r2SCAN run on BaCuSb in P63/mmc, (11-20) surface, 4.5 Å film finished: calculated min. direct gap = 1.239 eV
HSE06+D3 run on CBiO₃ in R3̄m finished: calculated min. direct gap = 2.732 eV
EV93 run on Sc₂S₂Te(0 1 0) in Immm, 5.1 Å film finished: calculated min. direct gap = 1.982 eV
PBEsol run on Ca₃N₂(1 0 0) in C2/m, 19.4 Å film finished: calculated min. direct gap = 0.670 eV; vs experiment: bulk Ca3N2 (α, anti-bixbyite, Ia-3): band gap 1.55 eV
HSE06 run on Cd2SeTe in Cm, (010) surface, 6.7 Å film finished: calculated min. direct gap = 2.436 eV
HISS run on Bi₂MgSr₂(1 1 0) in Cmc2₁, 9.4 Å film finished: calculated min. direct gap = 1.013 eV
HSEsol run on Bi₂MgBa₂(1 0 0) in Cmc2₁, 5.0 Å film finished: calculated min. direct gap = 1.413 eV
HISS run on ZnHgCdSe₃(0 1 0) in Cm, 6.3 Å film finished: calculated min. direct gap = 2.474 eV
HSE06 run on ZnBa₂NAs(0 1 0) in P2₁/m, 6.2 Å film finished: calculated min. direct gap = 0.849 eV
r2SCAN run on Sn₂Ba₃ in P4₃2₁2 finished: calculated min. direct gap = 0.808 eV
HSE12 run on Na3GaI4 in I4/mmm finished: calculated min. direct gap = 2.959 eV, direction-averaged hole mass mh (harmonic mean) = 0.340 m₀
evGW0@PBEsol run on ordered W₀.₅Mo₀.₅SeTe in Cm, 2D form, 2 layers finished: calculated min. direct gap = 1.638 eV
HSE06 run on Pb₃Mg₂S₃Se₂(112̄0) in R3̄m, 4.0 Å film finished: calculated min. direct gap = 3.147 eV
PBEsol run on ScCuSnS3 in Cmc21 finished: calculated min. direct gap = 1.276 eV
HSE06 run on Cu2ZnSiS3Se in Cm, (010) surface, 11.1 Å film finished: calculated min. direct gap = 2.720 eV
r2SCAN run on BiAlSr₂O₆(1 0 0) in I4/m, 11.1 Å film finished: calculated min. direct gap = 0.477 eV
HSE06 run on AlW₂NbN₄(112̄0) in P3m1, 6.0 Å film finished: calculated min. direct gap = 0.477 eV
HSE06@PBE run on KO₃I(0 1 0) in P2₁/m, 9.6 Å film finished: calculated min. direct gap = 4.631 eV; vs experiment: bulk KO3I (P1): optical gap 4.02 eV (single crystal, 298 K, optical absorption edge)
HSE12s run on Ga₂SSe₂(0 1 0) in Cm, 5.6 Å film finished: calculated min. direct gap = 2.766 eV
HSE06 run on Cd₅OS₄(1 0 0) in I4̄m2, 8.1 Å film (remark: doubtful: the cells may differ in a second way, such as a distortion that only some of them made, so their differences needn't come from the stated change) finished: calculated min. direct gap = 2.148 eV
HSE06 run on WZrBaN₄ in P2₁/m finished: calculated min. direct gap = 2.878 eV
HSE06 run on ordered In₀.₄Ga₀.₆P₀.₈As₀.₂(1 0 0) in Imm2, 4.0 Å film finished: calculated min. direct gap = 2.146 eV
HISS run on YInI6 in C2, sheet, 3 layers finished: calculated min. direct gap = 3.047 eV
HSE06 run on AgScTe₂(112̄0) in R3m, 4.2 Å film finished: calculated min. direct gap = 2.377 eV
HSE06 run on TlKO₂(112̄0) in R3̄m, 3.4 Å film finished: calculated min. direct gap = 3.186 eV
HISS run on K3BAs2 in C2/c, (110) surface, 6.3 Å film finished: calculated min. direct gap = 2.067 eV
HISS+SOC run on BiLaCa₂O₆ in R3̄ finished: calculated min. direct gap = 5.109 eV
HSE06 run on IrLiCs₂Br₆(112̄0) in P3̄m1, 11.2 Å film finished: calculated min. direct gap = 2.896 eV
rVV10 run on GaS₂ in P1̄, 2D form, 2 layers finished: calculated min. direct gap = 1.097 eV
r2SCAN run on Tl2Cu2HfS4 in C2/m, (010) surface, 5.6 Å film finished: calculated min. direct gap = 1.318 eV
PBEsol run on YKO₂(112̄0) in P6₃/mmc, 6.9 Å film finished: calculated min. direct gap = 2.196 eV
HSE06 run on Ca2V2O7 in C2/m, (110) surface, 16.7 Å film finished: calculated min. direct gap = 4.902 eV; vs experiment: bulk Ca2V2O7 (P-1): band gap 2.67 eV (powder, UV-visible absorption edge)